MgZn4S3Te2 [R3m]
functional: HSE06 hybrid DFT
V/N: 24.1 A^3/atom

cubic HgTe [F-43m], (001) biaxial strain, ε = +1.2%
functional: WC
V/N: 35.1 A^3/atom
lab value: unstrained HgTe (F-43m): volume 33.50 Å³/atom (diffraction)

Hf2ScN [P63/mmc], +1.2% uniaxial strain along [11-20]
functional: HSE06 hybrid DFT
V/N: 17.9 A^3/atom

NiAs-type MgSe
functional: PBE0
V/N: 20.4 A^3/atom

Li2AgBiBr6 [R3], +2% biaxial strain in the (0001) plane
functional: r2SCAN meta-GGA
V/N: 28.2 A^3/atom

monoclinic NaGeH [P2$_{1}$/m]
functional: MACE-MPA-0 (machine-learned potential)
V/N: 17.9 A^3/atom

trigonal In$_{2}$Ga$_{4}$PSb$_{5}$ [P3m1], (11-20) biaxial strain, ε = +2.4%
functional: MACE-MPA-0 (machine-learned potential)
V/N: 31.2 A^3/atom

LiPtH [P4/mmm]
functional: BEEF-vdW
V/N: 10.4 A^3/atom